DFT results

PET-OMAD-S (machine-learned potential) predicts that Rb₂AuLiSe₂ (C2/m, monoclinic) has a volume of 34.0 Å³ per atom. DFT-PBEsol predicts that InAlPAs (Pmm2, orthorhombic) (under uniaxial strain of -1.5% in the [001] direction) has a volume of 23.9 Å³ per atom. DFT (LDA) gives Pt₃Ag₂ (P3̄m1, trigonal) a volume of 15.2 Å³ per atom. DFT-r2SCAN gives BaPdAg₂ (R3̄m, rhombohedral) a volume of 26.0 Å³ per atom. mBEEF predicts that LaYCN₂O₂ (P3m1, trigonal) has a volume of 15.3 Å³ per atom. When HfGeO4 (I41/a) is measured, the volume is 10.34 Å³/atom (diffraction). AM05 gives scheelite-type HfGeO₄ a volume of 10.3 Å³ per atom. MACE-MPA-0 (machine-learned potential) predicts that NaSr₂InI₂Br₄ (P1, triclinic) has a volume of 40.8 Å³ per atom. DFT-HSE06 predicts that Ag2ZnGeS2Te2 (Fmm2) has a volume of 26.1 Å³ per atom. SCAN gives Y₂Cu₂GeSn (P3m1, trigonal) a volume of 19.8 Å³ per atom. DFT-r2SCAN gives CaAgInSe₃ (Cm, monoclinic) a volume of 30.4 Å³ per atom. PET-MAD-S 1.6 (machine-learned potential) predicts that Ga3AlAs3P (R3m) has a volume of 22.2 Å³ per atom. SCAN+rVV10 gives Mg₄ZnTe₅ (I4̄m2, tetragonal) a volume of 32.2 Å³ per atom. When CaSiO3 (P-1) is measured, the volume is 12.56 Å³/atom (diffraction). AFQMC gives cubic CaSiO₃ perovskite a volume of 9.1 Å³ per atom. DFT-HSE06 gives LiNO3 (R-3c) a volume of 9.7 Å³ per atom. PET-MAD-S 1.6 (machine-learned potential) gives AlGa₃N₂AsSb (Pmm2, orthorhombic) a volume of 17.3 Å³ per atom. PBEsol+SOC gives Sr₂PoS (P4/mmm, tetragonal) a volume of 33.1 Å³ per atom. Experiment gives SiC (P3m1) at ambient pressure a volume of 10.34 Å³/atom (diffraction). r2SCAN+D4 predicts that 10H-SiC (P3m1, trigonal) (pressurized to 4 GPa) has a volume of 10.1 Å³ per atom. DFT-PBEsol gives InAl₂P₂As (P3m1, trigonal) (biaxial ε_∥ = +3%, (101̄0) plane) a volume of 23.7 Å³ per atom. In experiments on Ni2In3 (P-3m1), the volume is 17.65 Å³/atom (diffraction). DFT-HSE06 predicts that Ni₂In₃ (P3̄m1, trigonal) has a volume of 17.6 Å³ per atom. DFT-r2SCAN gives Mg₃La₃AlGa₂Si₃ (C2, monoclinic) a volume of 23.7 Å³ per atom. MACE-MPA-0 (machine-learned potential) predicts that Nb₂TaMo (Cmm2, orthorhombic) has a volume of 17.6 Å³ per atom. BEEF-vdW gives Co₂CrS₄ (P4̄2m, tetragonal) (remark: doubtful: it relaxed to a cell whose proportions differ from the given one's by over 8%) a volume of 20.9 Å³ per atom. DFT-PBEsol gives Cs₂KAg₃C₆ (C2/m, monoclinic) (remark: doubtful: it relaxed to a cell whose proportions differ from the given one's by over 8%) a volume of 27.6 Å³ per atom. PET-OMat-S (machine-learned potential) predicts that In₄GaP₅ (I4̄, tetragonal) has a volume of 25.2 Å³ per atom.